Computed values

We ran MACE-MPA-0 (machine-learned potential) on RuRhCo₂ (space group P2/m) and found that its Hill shear modulus is 54.41 GPa, its aggregate Young's modulus Y (VRH) is 150.9 GPa, its polycrystalline Poisson's ratio ν (Hill average) is 0.387, its polycrystalline longitudinal elastic wave velocity v_l is 5.380 km s⁻¹, its polycrystalline transverse sound velocity is 2.308 km s⁻¹ and its elastic-constant Debye temperature T_D is 329.6 K.

When NiS (space group P42/mmc) is calculated with GGA-PBEsol, the Hill shear modulus is 22.26 GPa, the aggregate Young's modulus Y (VRH) is 62.92 GPa, the elastic stiffness coefficient c11 is 187.0 GPa, the elastic stiffness coefficient c12 is 42.72 GPa, the elastic stiffness coefficient c13 is 109.0 GPa and the elastic stiffness coefficient c33 is 253.9 GPa.

When Cu2InGaO4 (space group P-3m1) is calculated with MACE-MPA-0+D3(BJ) (machine-learned potential), the Hill shear modulus is 42.47 GPa, the aggregate Young's modulus Y (VRH) is 115.1 GPa, the elastic stiffness coefficient c11 is 176.7 GPa, the elastic stiffness coefficient c12 is 81.99 GPa, the elastic stiffness coefficient c13 is 94.37 GPa and the elastic stiffness coefficient c33 is 360.4 GPa.

When CuAu-ordered InGaSb₂ (space group P-4m2) is calculated with MACE-MPA-0 (machine-learned potential), the Hill shear modulus is 21.03 GPa, the aggregate Young's modulus Y (VRH) is 54.60 GPa, the E − E(P3m1) is -2.03 meV per atom, the polycrystalline Poisson's ratio ν (Hill average) is 0.298, the H_V (empirical estimate) is 3.176 GPa and the polycrystalline longitudinal elastic wave velocity v_l is 3.678 km s⁻¹.

When antifluorite Mg2Ge (space group Fm-3m) is calculated with PET-OMAD-S (machine-learned potential), the Hill shear modulus is 35.31 GPa, the aggregate Young's modulus Y (VRH) is 85.27 GPa, the elastic stiffness coefficient c11 is 95.57 GPa, the elastic stiffness coefficient c12 is 25.05 GPa, the elastic stiffness coefficient c44 is 35.35 GPa and the polycrystalline Poisson's ratio ν (Hill average) is 0.207. Experiment gives it a shear modulus of 46.9 GPa (single crystal, isotropic average of measured single-crystal elastic constants), a C11 of 117.9 GPa (sound velocities), a C12 of 23 GPa and a C44 of 47 GPa (single crystal, 298 K, adiabatic).

When SnGe₃Se₄ (space group Cm) is calculated with PET-OMAD-S (machine-learned potential), the Hill shear modulus is 24.43 GPa and the aggregate Young's modulus Y (VRH) is 62.21 GPa.

We ran MACE-MPA-0 (machine-learned potential) on LuSi₂TaO₈ (space group I-4m2) and found that its Hill shear modulus is 98.60 GPa, its aggregate Young's modulus Y (VRH) is 255.4 GPa, its elastic stiffness coefficient c11 is 388.6 GPa, its elastic stiffness coefficient c12 is 70.57 GPa, its elastic stiffness coefficient c13 is 129.0 GPa and its elastic stiffness coefficient c33 is 453.6 GPa.

We ran PET-MAD-S 1.6 (machine-learned potential) on MgCdHgSe3 (space group P3m1) and found that its Hill shear modulus is 15.39 GPa, its aggregate Young's modulus Y (VRH) is 41.67 GPa, its elastic stiffness coefficient c11 is 73.07 GPa, its elastic stiffness coefficient c12 is 37.87 GPa, its elastic stiffness coefficient c13 is 32.63 GPa and its elastic stiffness coefficient c33 is 76.16 GPa.

When rhombohedral GeSe (space group R3m) is calculated with GGA-PBEsol, the Hill shear modulus is 35.86 GPa, the aggregate Young's modulus Y (VRH) is 86.81 GPa, the elastic stiffness coefficient c11 is 119.8 GPa, the elastic stiffness coefficient c12 is 24.95 GPa and the elastic stiffness coefficient c13 is 30.73 GPa.

We ran MACE-MPA-0 (machine-learned potential) on Sr₂TiNbO₆ (space group P4/mmm) and found that its Hill shear modulus is 90.18 GPa, its aggregate Young's modulus Y (VRH) is 230.5 GPa, its polycrystalline Poisson's ratio ν (Hill average) is 0.278, its polycrystalline longitudinal elastic wave velocity v_l is 7.461 km s⁻¹, its polycrystalline transverse sound velocity is 4.138 km s⁻¹ and its elastic-constant Debye temperature T_D is 583.8 K.

We ran PET-OMat-S (machine-learned potential) on ZnHgS₂ (space group P3m1) (at the lattice parameters of CdHgS₂) and found that its Hill shear modulus is 19.50 GPa, its aggregate Young's modulus Y (VRH) is 48.32 GPa, its elastic stiffness coefficient c11 is 53.16 GPa, its elastic stiffness coefficient c12 is 19.78 GPa, its elastic stiffness coefficient c13 is 14.60 GPa and its elastic stiffness coefficient c33 is 74.96 GPa.

When silicon carbide (space group P-6m2) is calculated with GFN1-xTB (tight binding), the Hill shear modulus is 121.5 GPa, the aggregate Young's modulus Y (VRH) is 302.5 GPa, the elastic stiffness coefficient c11 is 375.7 GPa, the elastic stiffness coefficient c12 is 113.6 GPa, the elastic stiffness coefficient c13 is 88.92 GPa and the elastic stiffness coefficient c33 is 447.4 GPa. Measurements on SiC (6H, P63mc) find a Young's modulus of 447 GPa (aggregate average). Measurements on SiC (phase not stated) find a shear modulus of 187 GPa (ceramic).